[DFT (PBEsol)] Al2AsSb (P1): lattice parameter along the a axis = 4.188 Å, b = 7.245 Å, c-axis length = 11.07 Å
[DFT (r2SCAN)] 3R-CaSi2(11-20) slab, 7.6 Å thin film: vacuum work function = 3.57 eV
[DFT-LDA] Al5InN6 (P2/m), neutral Al-site vacancy (site 3 of 3), 24-atom host supercell (remark: doubtful): net spin magnetic moment per cell = 0.011 Bohr magnetons, largest local spin magnetic moment μ_spin = 0.002 Bohr magnetons
[DFT (PBE)] PtNiSi2(010) slab (Pmn21), 10.8 Å thin film: surface energy per unit area = 1.72 J/m2
[DFT (PBEsol)] MnZn(110) slab (Pm-3m), 10.4 Å thin film: average nearest-neighbour interatomic distance = 2.543 Å, slab thickness between the outermost nuclei = 8.551 Å, separation of the closest pair of atoms = 2.531 Å
[DFT (PBE)] CoFe (P-6m2): V/N = 11.4 A^3/atom; vs experimental value: CoFe (Pm-3m): volume 11.66 Å³/atom (diffraction)
[rev-vdW-DF2] SnPtS4 (C2/m), sheet, 3 layers: ionization potential (IP) = 6.17 eV
[DFT (PBEsol)] RhPt (P4/mmm): V/N = 14.3 A^3/atom
[DFT (PBE)] Al5P4As (R3m), (11-20) surface, 5.9 Å film: ionization potential (IP) = 5.50 eV
[DFT (PBEsol)] MgCdTe2(11-20) slab (R3m), 4.6 Å thin film: ionization potential (IP) = 5.67 eV
[PW91] SnS2 (I41/amd), In substitutional on Sn, 1 in every 8 substituted: net spin magnetic moment per cell = 0.932 Bohr magnetons, largest local spin magnetic moment μ_spin = 0.113 Bohr magnetons
[DFT-LDA] 2H-VS2: magnetization M = 0.19 Bohr magnetons per atom
[DFT (PBE)] MgCdZnO3 (P-3m1): E_f = -1.64 eV per atom
[DFT (PBE)] HfZrCN (R3m), neutral native Hf interstitial, 28-atom host supercell: largest atomic shift in the host crystal = 1.869 Å
[DFT (r2SCAN)] NbMoAl6 (P4/mmm), neutral Al-site vacancy (next to 8 Al and 4 Nb), 32-atom host supercell (remark: doubtful): density of states within about 0.4 eV of the Fermi energy = 0.240 states/eV per atom
[WC] Al3PAs2 (P3m1), neutral Li interstitial, 24-atom cell (remark: doubtful): net spin magnetic moment per cell = 0.000 Bohr magnetons, largest local spin magnetic moment μ_spin = 0.000 Bohr magnetons